Formula, Symmetry, System, expt., Method, Remark, Result
CuSiO₃ (copper(II) metasilicate), "Pmma, no. 51", "P_Si defect, dopant: P, 12.5%", "undoped CuSiO3 (dehydrated dioptase, R-3): band gap 3.52 eV (powder, 300 K, UV-VIS reflectance)", HSE06+D3(BJ), not the ground state; doubtful, computed maximum bandgap in the neighbourhood of the Fermi energy 3.059 eV
Ba-Ca-Mg compound BaCa₂Mg₉, "C2/m, no. 12", "Sn_Mg defect (site 2 of 3), 1/27 substitution", -, GGA-PBEsol, -, substitution energy E_sub -0.9 eV
6H-BaFeO3, P63/mmc, "neutral Fe vacancy (site 1 of 2), 30-atom cell", -, r2SCAN+rVV10, -, density of electronic states g(E) within roughly 0.4 eV on either side of the Fermi level 0.361 states/eV per atom; spin polarization near the Fermi level 25.19 %; net spin magnetic moment per cell 16.16 μB; highest spin magnetic moment among all atomic sites 3.679 μB
AgLi₂PSe₄, "I4̄2m, no. 121", -, -, M06-SX, doubtful: it includes the strain energy of another functional's geometry, excess enthalpy over a mechanical mixture of I4̄2m Li₃PSe₄ and I4̄2m Ag₃PSe₄ -16.67 meV per atom
InAsS₄, "I4̄, no. 82", "Zn_In defect, 1/5 substitution", -, HSE, "doubtful: the moment doesn't fit the electron count, so bands are partly filled on this k-mesh", computed maximum bandgap in the neighbourhood of the Fermi energy 2.894 eV; computed energy gap between occupied and unoccupied states 0.000 eV; net spin magnetic moment per cell 0.500 μB; highest spin magnetic moment among all atomic sites 0.052 μB
ordered MoS₀.₅Se₁.₅, "Pmm2, no. 25", "neutral Va_Mo defect (site 4 of 4), 48-atom cell, chemical potentials of the pure elements", -, r2SCAN+rVV10, doubtful, defect formation energy 6.1 eV
HfVGe (hafnium vanadium germanide), "P4/nmm, no. 129", "(100) surface, 11.0 Å slab", -, HSE, -, work function φ 4.2 eV
Ti-Co-Cu compound Ti₅Co₆Cu, "Immm, no. 71", -, -, PET-OMat-S (machine-learned potential), -, B0 163 GPa
Sc₂ZrN₃ (scandium zirconium nitride), "P3̄m1, no. 164", "Mo_Zr defect, 1/4 substitution", -, r2SCAN+SOC, -, density of electronic states g(E) within roughly 0.4 eV on either side of the Fermi level 0.216 states/eV per atom
Co5Cu, Pm, -, -, r²SCAN, -, atomic volume 11 Å3/atom
ordered SrTe₀.₂Se₀.₈, "I4/mmm, no. 139", -, -, GGA-PBEsol, -, atomic volume 31 Å3/atom
arsenopyrite-type rhodium diphosphide, "P2₁/c, no. 14", -, -, HSE, -, computed minimum direct energy gap 1.157 eV
Mg-In-Sn compound Mg₅In₂Sn₂, "C2/m, no. 12", -, -, r²SCAN, -, heat of formation -0.1 eV/atom
Fe-Pt-Ni compound Fe₃Pt₄Ni₂, "C2/m, no. 12", -, -, r²SCAN, -, lattice parameter a 8.295 Å; lattice constant b 3.831 Å; cell parameter along the c axis 7.952 Å; crystal density 14.67 g/cm³; mean nearest-neighbour distance 2.586 Å; conventional unit cell angle β 107.3 degrees
SrSnS₂ (strontium tin sulfide), "Cm, no. 8", -, -, r²SCAN, -, heat of formation -1.5 eV/atom
WN (tungsten mononitride), "Pm3̄m, no. 221", -, -, r²SCAN, -, lattice parameter a 4.101 Å